When SiO2 (P42/mnm) is measured, the highest zone-centre phonon is 966.2 cm⁻¹ (Raman). GGA-PBEsol gives monoclinic SiO₂ (P2₁/c) (remark: without LO-TO splitting) a maximum zone-center phonon frequency (no LO-TO splitting) of 1235 cm^-1.

r2SCAN meta-GGA predicts that cubic Cs₃AsF₆ (Fm3̄m) has a calculated smallest direct gap of 4.872 eV.

vdW-DF3-opt1 gives trigonal Ti₂PtS₆ (P3̄m1) a formation energy from the elements of -1.16 eV/atom.

GAM gives monoclinic TaWSe₅ (C2/c) a formation energy from the elements of 0.32 eV/atom.

In experiments on Ag3Sn (Pmmn), the formation enthalpy is -18.76 kJ/mol, or -0.04862 eV/atom (298.15 K, solid-state EMF at 327-427 K). r2SCAN-L predicts that hexagonal Ag₃Sn (P6₃/mmc) has a formation energy from the elements of 0.03 eV/atom.

GGA-PBEsol predicts that tetragonal ZnH₂ (P4₂/mnm) (in the MgH₂ lattice) has a calculated smallest direct gap of 1.517 eV.

DFT-LDA gives cubic Os₂CoGe (F4̄3m) a density of states N(E) averaged over approximately E_F ± 0.2 eV of 1.385 states/eV per atom, a Fermi-surface average of v_F of 2.129 10⁵ m/s, a spin polarisation of the electronic states near the Fermi level of -43.20 % and a highest spin magnetic moment among all atomic sites of 1.128 μB.

r2SCAN meta-GGA predicts that RbYS2 (R-3m) (+2.4% shear strain between [11-20] and [0001]) has an E(ε) − E(0) of 1.376 meV per atom and a shear stress τ of 0.669 GPa.

r2SCAN meta-GGA predicts that monoclinic Ru₄NiRh₃Co₆ (Pm) has a magnetic moment of 1.04 μ_B/atom.

r2SCAN meta-GGA gives CeCu2Si2 (I4/mmm) a density of states N(E) averaged over approximately E_F ± 0.2 eV of 1.048 states/eV per atom.

PBEsol+SOC predicts that tetragonal U₂NBiTe₂ (P4̄m2) has a density of states N(E) averaged over approximately E_F ± 0.2 eV of 1.942 states/eV per atom, a highest spin magnetic moment among all atomic sites of 1.897 μB and a maximum absolute local orbital moment of 2.761 μB.

r2SCAN meta-GGA predicts that Hf2WCr2Mo (C2/m) has a density of states N(E) averaged over approximately E_F ± 0.2 eV of 0.509 states/eV per atom.